triclinic Na₄TeO₅ [P-1], under 4 GPa by PBEsol+D3(BJ) => computed VBM–CBM gap 2.12 eV
tetragonal CuGaO₂ (copper(I) gallium oxide) [P4mm] by r2SCAN+rVV10 => cell length a 3.911 Å, c-axis lattice parameter 3.145 Å, crystallographic density D_x 5.706 g/cm³, mean distance to the closest neighbouring atom 1.977 Å; vs lab value: CuGaO2 (R-3m): density = 6.034 g/cm³ (X-ray)
t-zirconium oxide, (100) biaxial strain, ε = -4.5% by PET-MAD-S 1.6 (machine-learned potential) => volume 10.6 Å³/atom; vs lab value: unstrained ZrO2 (P42/nmc): volume = 11.13 Å³/atom (diffraction)
InAlSb2 [R3m], +2.25% shear strain between [1-100] and [0001] by PET-OMat-S (machine-learned potential) (remark: without LO-TO splitting) => highest-frequency Γ mode without LO–TO splitting 295 cm⁻¹